Calculated properties

dolomite-type Mg<sub>0.5</sub>Cd<sub>0.5</sub>CO<sub>3</sub> (R-3) was studied in r2SCAN (remark: doubtful), where its hole mass (harmonic mean over directions) equals 2.738 m_e. Within r2SCAN, cubic perovskite SrNbO3 (Pm-3m) is found to have a volume of 13 Å³ per atom. Experimentally, SrNbO3 (Pnma) has a volume of 13.07 Å³/atom (diffraction). MoMnIrGe (F-43m) ([001] axis strained uniaxially by -1%) was studied in LDA, where its orbital moment of the most magnetic element equals 0.068 μB, its energy relative to the unstrained cell equals 0.893 meV/atom and its uniaxial stress, positive in tension equals -2.154 GPa. Mn<sub>2</sub>CrPd<sub>6</sub> (Fmmm) was studied in PBEsol, where its density equals 10.34 g/cm³, its mean distance to the nearest neighbour equals 2.623 Å, its lattice constant a equals 3.980 Å, its lattice constant b equals 10.85 Å, its lattice constant c equals 11.90 Å and its mean distance from the Cr site to its 12 nearest neighbours equals 2.687 Å. Cd<sub>2</sub>GeSe<sub>4</sub> (I-4) was studied in rev-vdW-DF2 (remark: doubtful: it includes the strain energy of another functional's geometry), where its formation energy equals -0.4 eV per atom. V<sub>2</sub>GaB (P6<sub>3</sub>/mmc) was studied in MACE-MPA-0 (machine-learned potential), where its volume equals 13 Å³ per atom. Within LAK, MnPtAl (P63/mmc) is found to have a calculated band gap of 0.0 eV. Within MACE-MPA-0 (machine-learned potential), D022 vanadium trialuminide is found to have a volume of 14 Å³ per atom. Within PBEsol, Ba<sub>2</sub>Au<sub>3</sub>Pb<sub>4</sub>As (P-4m2) is found to have a bulk modulus of 54 GPa. Within SCAN, Al<sub>2</sub>NP (R3m) (P = 2 GPa) is found to have a volume of 15 Å³ per atom. Within rev-vdW-DF2, ordered LaZnAl<sub>0.75</sub>In<sub>0.25</sub> (Pm) (uniaxial ε_[100] = -2.25%, ε<sub>⊥</sub> = 0) is found to have a density of states within about 0.4 eV of the Fermi level of 0.606 states/eV per atom. Within PBEsol, Pd8Cd (I4/mmm) is found to have a density of states within about 0.2 eV of the Fermi level of 1.359 states/eV per atom. Within MACE-MPA-0 (machine-learned potential), Hf<sub>2</sub>Zr<sub>2</sub>CN<sub>3</sub> (P3m1) (remark: without LO-TO splitting) is found to have a highest zone-center phonon of 631 cm⁻¹. Within PBEsol, CuFeCoSnGe (Pmma) (↑↑↓↓) is found to have a mean distance to the nearest neighbour of 2.465 Å. C<sub>16</sub>H<sub>4</sub>Br<sub>4</sub>N<sub>4</sub> (P-1) (+3.6% (100) biaxial strain) was studied in HSEsol, where its calculated band gap equals 2.3 eV. C6H8FNTe2 (P41) was studied in r2SCAN+D3(BJ), where its hole mass (harmonic mean over directions) equals 2.077 m_e.